Experiment gives unstrained MnPtSn (C1b, F-43m) a saturation moment per atom of 1.17 μB. MnPtSn (F-43m) (on the lattice of UPtSn) was studied in PBEsol, where its net spin moment equals 1.36 Bohr magnetons per atom. Y2Co2In (P4/mbm) was studied in HSE06 (remark: doubtful), where its net spin moment equals 0.41 Bohr magnetons per atom. Within HSE06, trigonal CoPdAu2In (P3m1) (under uniaxial strain of +2% in the [0001] direction) is found to have a net spin moment of 0.00 Bohr magnetons per atom. tetragonal TiRu2Ni (P4/mmm) (at the lattice parameters of WRu2Ni) was studied in r2SCAN, where its net spin moment equals 0.00 Bohr magnetons per atom. trigonal SrFeRuO6 (P312) was studied in HSE06 (remark: doubtful), where its net spin moment equals 0.00 Bohr magnetons per atom. tetragonal Ce2CuRuSi2 (P-4m2) was studied in LDA, where its net spin moment equals 0.12 Bohr magnetons per atom. Ti6IrCo (I4/mmm) was studied in r2SCAN, where its net spin moment equals 0.14 Bohr magnetons per atom. Experimentally, CoFe2Si (Fm-3m) has a saturation moment per atom of 1.3 μB (polycrystal, 1.8 K, SQUID saturation magnetization). cubic CoFe2Si (Fm-3m) was studied in PBEsol, where its net spin moment equals 1.06 Bohr magnetons per atom. Within r2SCAN, orthorhombic CaV2Se4 (Pnma) is found to have a net spin moment of 0.57 Bohr magnetons per atom. Pu2Pt2Ga (P4/mbm) was studied in PBEsol (remark: not the ground state), where its net spin moment equals 2.04 Bohr magnetons per atom. Within PBEsol, K2Mn2STeSe (Cm) is found to have a net spin moment of 1.43 Bohr magnetons per atom. tetragonal Mn3Ni (P-4m2) (at the lattice parameters of Mn3Rh) was studied in PBEsol, where its net spin moment equals 0.00 Bohr magnetons per atom. orthorhombic KNp2Te6 (Immm) (+3% (001) biaxial strain) was studied in WC (remark: doubtful: the k-mesh, or the interpolation on it, may be too coarse), where its net spin moment equals 0.71 Bohr magnetons per atom. AgCu2MnSe4 (Fmm2) was studied in PBEsol, where its net spin moment equals 0.26 Bohr magnetons per atom. EuZnSbF (P4/nmm) (+2.25% shear strain between [001] and [100]) was studied in v2-sregTM, where its net spin moment equals 1.74 Bohr magnetons per atom. Within PBEsol, Ce2Ir3PdSi4 (P-4m2) (at 10 GPa) (remark: doubtful) is found to have a net spin moment of 0.00 Bohr magnetons per atom. orthorhombic Cr2Te2BrI (Pmm2) (↑↓↑↓ spin stacking of (110) planes) was studied in rev-vdW-DF2, where its net spin moment equals 0.00 Bohr magnetons per atom. Experimentally, unstrained Ni0.5Pt0.5 (alloy, Fm-3m) has a saturation moment per atom of 0.22 μB (average moment per atom). L10 NiPt (applied [001]–[100] shear of +4.5%) was studied in HSE06 (remark: doubtful: the cells may be in different spin or electronic states, so their differences needn't come from the stated change), where its net spin moment equals 0.78 Bohr magnetons per atom. cubic Pd2MnGa (Fm-3m) was studied in TPSS, where its net spin moment equals 1.03 Bohr magnetons per atom. monoclinic Mn5B2 (C2/c) was studied in LDA, where its net spin moment equals 0.16 Bohr magnetons per atom. tetragonal Fe4IrPdGe2 (P-4m2) was studied in HSE03 (remark: doubtful: it relaxed to a cell whose proportions differ from the given one's by over 8%), where its net spin moment equals 1.49 Bohr magnetons per atom. cubic iron trihydride (Pm-3m) was studied in rSCAN, where its net spin moment equals 0.18 Bohr magnetons per atom. tetragonal CoPd2Zn (P4mm) (-0.75% (001) biaxial strain) was studied in HSE06, where its net spin moment equals 0.61 Bohr magnetons per atom. Within PBEsol, Co9AuSn2 (P-3m1) is found to have a net spin moment of 1.04 Bohr magnetons per atom.